DFT results

HfTiGe (R3m); PET-OMat-S (machine-learned potential); second-order elastic constant C$_{11}$: 107.5 GPa; second-order elastic constant C$_{12}$: 108.4 GPa; second-order elastic constant C$_{13}$: 79.88 GPa; second-order elastic constant C$_{33}$: 170.7 GPa; second-order elastic constant C$_{44}$: 73.11 GPa
rhombohedral MgZnO$_2$ (R-3m), +3% (0001) biaxial strain; rigid-ion Morse (force field); ΔE vs. the undeformed cell: 17.83 meV per atom; half-trace of the in-plane stress tensor (compression negative): 9.744 GPa
vacancy-ordered double perovskite Cs2SnCl6 (Fm-3m); PBEsol; lowest q = 0 optical phonon frequency ν$_{opt}$ (minus sign if imaginary): 46.23 1/cm
L12 PtCu$_3$, +0.75% (111) biaxial strain; PBEsol (remark: without LO-TO splitting); maximum zone-center phonon frequency (no LO-TO splitting): 238 1/cm
rhombohedral ZnSiN$_2$ (R-3m), -0.8% (0001) biaxial strain; PBE; directional harmonic mean hole mass ⟨1/m$_h$*⟩⁻¹: 0.674 m₀; ΔE vs. the undeformed cell: 2.242 meV per atom; half-trace of the in-plane stress tensor (compression negative): -4.975 GPa
cubic CdF$_2$; PBEsol; modulus of rigidity (Hill average): 31.70 GPa; Hill-averaged Young's modulus: 86.75 GPa; second-order elastic constant C$_{11}$: 182.2 GPa; second-order elastic constant C$_{12}$: 73.41 GPa; second-order elastic constant C$_{44}$: 21.74 GPa [experimental value: shear modulus 33.01 GPa (fluorite, 295 K, Hill average of single-crystal constants, ultrasonic pulse), C11 186 GPa (fluorite, single crystal, 300 K, ultrasonic), C12 66.2 GPa (fluorite, single crystal, 295 K), C44 21.75 GPa (fluorite, single crystal, 300 K, ultrasonic)]
tetragonal Hf$_3$TiH$_8$ (I4/mmm); PBEsol; volume: 8 Å^3/atom
trigonal Pt$_2$Ga$_3$ (P-3m1); PBEsol; ΔE$_f$: -0.6 eV/atom
hexagonal TiAgAl$_2$ (P-6m2); r²SCAN; resistivity–mean free path product in the basal plane: 13.37 10⁻¹⁶ Ω m²; ρλ figure of merit for c-axis transport: 40.64 10⁻¹⁶ Ω m²; Hill-averaged Poisson ratio: 0.256; isotropic aggregate V$_P$: 6.170 km s⁻¹; isotropic aggregate V$_S$: 3.533 km s⁻¹; θ$_D$ from the mean sound velocity: 461.0 K
KF (Fm-3m), +3% biaxial strain in the (001) plane; PBEsol (remark: without LO-TO splitting); maximum zone-center phonon frequency (no LO-TO splitting): 204 1/cm [experimental value: unstrained KF (Fm-3m): highest zone-centre phonon 185.8 cm⁻¹]
shandite Rh$_3$Sn$_2$S$_2$ (R-3m); PW91; N(E) within ~0.2 eV of E$_F$: 0.620 states/eV per atom
scheelite-type BaMoO$_4$ (I4$_1$/a); PBEsol; bulk modulus B$_0$: 63 GPa [experimental value: bulk modulus 56 GPa (scheelite, high-pressure synchrotron powder X-ray diffraction)]
orthorhombic W$_2$AgPt (Pmm2); PET-OMAD-S (machine-learned potential); ΔE$_f$: 0.2 eV/atom
cubic AuIn$_2$ (Fm-3m), +3% (111) biaxial strain; RPBE; lowest q = 0 optical phonon frequency ν$_{opt}$ (minus sign if imaginary): 91.31 1/cm
β-Sn (I41/amd), -1.6% biaxial strain in the (001) plane; revPBE; N(E) within ~0.2 eV of E$_F$: 0.439 states/eV per atom; mean Fermi speed: 13.22 10⁵ m/s
tetragonal Nb$_3$Al$_5$ (P4/mmm); r²SCAN (remark: without LO-TO splitting); maximum zone-center phonon frequency (no LO-TO splitting): 335 1/cm